{"compound": "Al₃N₂P", "space_group": "#36", "method": "PBEsol", "volume [Å³/atom]": 13.0}
{"compound": "Co₂Cu₅Al", "space_group": "#25", "method": "MACE-MPA-0 (machine-learned potential)", "volume [Å³/atom]": 11.8}
{"compound": "ordered In₀.₅Ga₀.₅As₀.₅Sb₀.₅", "space_group": "#156", "method": "GAM", "volume [Å³/atom]": 31.3}
{"compound": "CsK₂I₂Br", "space_group": "#65", "method": "PET-OMat-S (machine-learned potential)", "volume [Å³/atom]": 49.5}
{"compound": "ordered Ba₀.₅Ca₁.₅Ge", "space_group": "#26", "method": "PBEsol", "volume [Å³/atom]": 29.8}
{"compound": "Fe3Si", "space_group": "Fm-3m", "method": "SevenNet-0 (machine-learned potential)", "volume [Å³/atom]": 11.0, "measured": "volume 11.34 Å³/atom (diffraction)"}
{"compound": "AgInTe₂", "space_group": "#31", "method": "r2SCAN", "volume [Å³/atom]": 34.3, "measured": "AgInTe2 (I-42d): volume 33.02 Å³/atom (diffraction)"}
{"compound": "Ag3AuGa3", "space_group": "Amm2", "method": "MACE-MPA-0 (machine-learned potential)", "volume [Å³/atom]": 18.0}
{"compound": "W2Mo13", "space_group": "P-1", "method": "r2SCAN", "volume [Å³/atom]": 15.7}
{"compound": "Ti₁₂Zn₃Sn", "space_group": "#229", "method": "PBEsol", "volume [Å³/atom]": 15.9}
{"compound": "CdI2-type NiO₂", "method": "rev-vdW-DF2", "volume [Å³/atom]": 9.8}
{"compound": "ordered Na₀.₂₅Li₀.₇₅S", "space_group": "#21", "method": "vdW-DF3-opt1", "volume [Å³/atom]": 22.3}
{"compound": "Ta₂MoAl₈Ni", "space_group": "#156", "method": "EAM (force field)", "volume [Å³/atom]": 16.4}
{"compound": "Mg₂AgGaSe₂S₂", "space_group": "#42", "method": "HSE06", "volume [Å³/atom]": 23.8}
{"compound": "Fe₄Ga₃Ge", "space_group": "#123", "method": "MACE-MPA-0 (machine-learned potential)", "remark": "doubtful: it relaxed to a cell whose proportions differ from the given one's by over 8%", "volume [Å³/atom]": 12.4}
{"compound": "YCo₂Ge₂", "space_group": "#129", "method": "r2SCAN", "volume [Å³/atom]": 15.5}
{"compound": "Ge₃SSeTe", "space_group": "#8", "method": "PBEsol", "volume [Å³/atom]": 22.3}
{"compound": "TiTaMo₆", "space_group": "#123", "method": "PBEsol", "volume [Å³/atom]": 15.5}
{"compound": "Bi₃Sb₂S", "space_group": "#12", "method": "HSE06", "volume [Å³/atom]": 29.4}
{"compound": "CaNiSi₃", "space_group": "#107", "method": "PBEsol", "volume [Å³/atom]": 15.7}
{"compound": "AlInGaTe₃", "space_group": "#12", "method": "LDA", "volume [Å³/atom]": 25.8}
{"compound": "Ag2CdGeS4", "space_group": "Pmn21", "method": "HSE06", "volume [Å³/atom]": 23.2}
{"compound": "SrY₂Ni₄Ga₂", "space_group": "#12", "method": "MACE-MPA-0 (machine-learned potential)", "volume [Å³/atom]": 19.0}
{"compound": "Cd₄FeOTeSe₃", "space_group": "#1", "method": "r2SCAN", "volume [Å³/atom]": 25.7}
{"compound": "ZrCoSi", "space_group": "#62", "method": "r2SCAN", "volume [Å³/atom]": 14.6}
{"compound": "La3Au2", "space_group": "Fmmm", "method": "r2SCAN", "volume [Å³/atom]": 28.8}
{"compound": "Sr₄Zn", "space_group": "#139", "method": "r2SCAN+rVV10", "volume [Å³/atom]": 43.8}
{"compound": "Pb₂CdSnTe₄", "space_group": "#99", "method": "r2SCAN", "volume [Å³/atom]": 32.7}
{"compound": "PbSn₂SSe₂", "space_group": "#139", "method": "PBEsol", "volume [Å³/atom]": 26.0}
{"compound": "ZrTiPd2", "space_group": "P4/mmm", "method": "optB88-vdW", "volume [Å³/atom]": 17.2}
{"compound": "Mg₃Y₃PdCu₂", "space_group": "#189", "method": "PBEsol", "volume [Å³/atom]": 20.9}
{"compound": "Ti₉Al₃CN₂", "space_group": "#164", "method": "r2SCAN", "volume [Å³/atom]": 14.1}